Q: What does LAK give for magnesium telluride (P6$_3$mc)?
A: The hole effective mass m$_h$* harmonically averaged over directions is 0.528 m_0.

Q: What does PBEsol give for Bi$_5$Sb$_3$Te$_{12}$ (Pm)?
A: The hole effective mass m$_h$* harmonically averaged over directions is 0.138 m_0.

Q: What does PBE give for MgZn2O3 (Imm2) (at 15 GPa) (remark: doubtful)?
A: The hole effective mass m$_h$* harmonically averaged over directions is 0.730 m_0.

Q: What does PBEsol give for ordered Sn$_{0.1}$Si$_{0.4}$Ge$_{0.5}$ (I$\bar{4}$) (-0.8% axial strain in the [001] direction)?
A: The hole effective mass m$_h$* harmonically averaged over directions is 0.137 m_0, the strain energy is 0.454 meV per atom and the uniaxial tensile stress (negative in compression) is -0.766 GPa.

Q: What does PBEsol give for SrPbZr2O6 (Pmm2) (remark: doubtful)?
A: The hole effective mass m$_h$* harmonically averaged over directions is 1.832 m_0.

When WSe2 (1H monolayer, P63/mmc) is measured, the hole mass is 0.42 m_e (monolayer, doped, scanning SET compressibility).
Task: estimate the PBE+D3(BJ) result for 2H-tungsten(IV) selenide (P6$_3$/mmc) (-3% biaxial strain parallel to (0001), zero out-of-plane strain) (remark: doubtful).
Answer: hole effective mass m$_h$* harmonically averaged over directions 0.537 m_0

Task: estimate the revPBE result for yttrium oxytelluride (I4/mmm).
Answer: hole effective mass m$_h$* harmonically averaged over directions 0.417 m_0

Q: What does PBE give for alpha-vanadia (Pmmn) (biaxial ε$_∥$ = +0.5%, (100) plane)?
A: The hole effective mass m$_h$* harmonically averaged over directions is 3.490 m_0, the strain energy is 0.200 meV per atom and the average of the two in-plane principal stresses (tension taken as positive) is 0.442 GPa.

Q: What does PBEsol give for ordered Ga$_{0.25}$Al$_{0.75}$N (P$\bar{4}$3m) (biaxial ε$_∥$ = -0.8%, (001) plane)?
A: The hole effective mass m$_h$* harmonically averaged over directions is 0.943 m_0, the strain energy is 1.196 meV per atom and the average of the two in-plane principal stresses (tension taken as positive) is -2.235 GPa.

Q: What does PBE give for ordered Hf$_{0.25}$Zr$_{0.75}$O$_2$ (Amm2) (biaxial ε$_∥$ = -0.5%, (010) plane) (remark: doubtful)?
A: The hole effective mass m$_h$* harmonically averaged over directions is 1.522 m_0.

Task: estimate the PBEsol result for alpha-tungstic oxide (P4/ncc) (biaxial ε$_∥$ = +2.4%, (001) plane) (remark: doubtful).
Answer: hole effective mass m$_h$* harmonically averaged over directions 1.678 m_0

Task: estimate the LDA result for Cd$_5$Hg$_2$S$_7$ (R3m) (remark: doubtful: the gap is so narrow that the bands may be inverted).
Answer: hole effective mass m$_h$* harmonically averaged over directions 0.110 m_0

Task: estimate the PBE+D3 result for GaInAl2N4 (P4/mmm) (under 4 GPa) (remark: doubtful).
Answer: hole effective mass m$_h$* harmonically averaged over directions 0.446 m_0

Q: What does PBEsol give for NiAs-type BaO (P63/mmc) (-0.8% uniaxial strain along [1-100]) (remark: doubtful)?
A: The hole effective mass m$_h$* harmonically averaged over directions is 0.911 m_0.

Q: What does LDA give for ordered Sn$_{0.75}$Ge$_{0.25}$O (Cm) (remark: doubtful: the cell's symmetry or starting geometry may have kept it from a lower structure)?
A: The hole effective mass m$_h$* harmonically averaged over directions is 0.870 m_0.

Task: estimate the optB88-vdW result for a two-dimensional crystal of ordered WSe$_{1.5}$S$_{0.5}$.
Answer: hole effective mass m$_h$* harmonically averaged over directions 0.455 m_0

Q: What does r2SCAN give for MoWS$_2$Se$_2$ (P$\bar{6}$m2)?
A: The hole effective mass m$_h$* harmonically averaged over directions is 0.714 m_0.

Task: estimate the PBEsol result for ordered Sn$_{1.5}$Si$_{1.5}$N$_4$ (C2).
Answer: hole effective mass m$_h$* harmonically averaged over directions 1.433 m_0

Q: What does GLLB-SC give for Ge2SSe (P21/m) (+1.5% uniaxial strain along [010], other dimensions held)?
A: The hole effective mass m$_h$* harmonically averaged over directions is 0.598 m_0.

Task: estimate the PBEsol result for ZrSi$_3$O$_8$ (P2/m).
Answer: hole effective mass m$_h$* harmonically averaged over directions 1.750 m_0

Q: What does LDA give for Sc3InN4 (Cmmm) (+2% uniaxial strain along [001])?
A: The hole effective mass m$_h$* harmonically averaged over directions is 0.399 m_0.

Task: estimate the GLLB-SC result for beta-trisilicon tetranitride (P6$_3$/m).
Answer: hole effective mass m$_h$* harmonically averaged over directions 1.074 m_0

Task: estimate the LDA result for vacancy-ordered double perovskite cesium hexachlorostannate(IV) (+1.6% axial strain in the [001] direction) (remark: doubtful).
Answer: hole effective mass m$_h$* harmonically averaged over directions 1.300 m_0

Q: What does mBJ give for AlScInN3 (C2/m) (C2 order with 57% unlike pairs)?
A: The hole effective mass m$_h$* harmonically averaged over directions is 0.651 m_0.